Simulation summary

rhombohedral CrTi2ZrN4 (R3m, rhombohedral), (11-20)-oriented surface, film thickness 6.1 Å by BLYP -> magnetic moment 0.3 μB per atom
tetragonal FeNi5 (P4/mmm, tetragonal), (1 1 0)-oriented surface, film thickness 3.5 Å by LDA -> magnetic moment 1.1 μB per atom
alpha-Sr2VO4 (I4/mmm), (001) surface, 18.9 Å film by r2SCAN -> magnetic moment 0.1 μB per atom
monoclinic In2MnZr2Se6 (C2/m, monoclinic), (0 1 0)-oriented surface, film thickness 11.3 Å by PBEsol -> magnetic moment 0.5 μB per atom
cubic ordered Fe3Si0.25Ge0.75 (Pm-3m, cubic) by PBEsol -> magnetic moment 1.3 μB per atom
monoclinic LiMnF4 (P2_1/c, monoclinic), (0 1 0)-oriented surface, film thickness 7.0 Å by r2SCAN -> magnetic moment 0.7 μB per atom
L21 MnFe2Al by r2SCAN+rVV10 (remark: not the ground state) -> magnetic moment 1.6 μB per atom; vs lab value: saturation moment per atom 0.395 μB (magnetization)
Rh2CoAl, (11-20) surface slab, thickness ≈ 8 Å, Pt substituted for the outermost Al by PBEsol -> magnetic moment 0.4 μB per atom
orthorhombic PuZnPd (Imma, orthorhombic) by r2SCAN -> magnetic moment 2.0 μB per atom
tetragonal VGeO4 (I4_1md, tetragonal), (1 1 0)-oriented surface, film thickness 4.4 Å by WC -> magnetic moment 0.2 μB per atom
tetragonal CoPd4Al5 (P4/mmm, tetragonal), (1 0 1)-oriented surface, film thickness 5.8 Å by HSE12s -> magnetic moment 0.2 μB per atom
Cs3RbGd4Se8 (R-3m) by HISS -> magnetic moment 1.8 μB per atom
tetragonal VMn2Zn (P4/mmm, tetragonal) by LDA (remark: doubtful) -> magnetic moment 0.7 μB per atom
tetragonal Ba2Fe2OSe2F2 (I4/mmm, tetragonal) by HISS -> magnetic moment 0.9 μB per atom
IrCo2Al, (110) film, about 7 Å thick by SOGGA -> magnetic moment 0.2 μB per atom
monoclinic Ba2CaFeSe6 (C2/m, monoclinic) by SOGGA -> magnetic moment 0.4 μB per atom
triclinic MnFe4 (P-1, triclinic) by PBEsol -> magnetic moment 1.8 μB per atom
wolframite-type FeVO4, (0 0 1)-oriented surface, film thickness 9.5 Å by r2SCAN (remark: not the ground state) -> magnetic moment 0.8 μB per atom
cubic TiW2Mn (F-43m, cubic), (1 1 0)-oriented surface, film thickness 6.5 Å by PBEsol+SOC -> magnetic moment 0.3 μB per atom
trigonal NiPt2I9 (P321, trigonal) by OFR2 -> magnetic moment 0.1 μB per atom
Ti2ZrMoSe8 (C2/m) by HSE06 -> magnetic moment 0.2 μB per atom
L12 Fe3Ni (Pm-3m, cubic), (1 1 1)-oriented surface, film thickness 8.0 Å by rVV10 -> magnetic moment 1.9 μB per atom
monoclinic Cu2Ru3O8 (C2/m, monoclinic), (1 0 0)-oriented surface, film thickness 9.4 Å by PBEsol -> magnetic moment 0.1 μB per atom
Mn2CuAs2O8 (P-1), (001) surface, 18.5 Å film by r2SCAN -> magnetic moment 0.8 μB per atom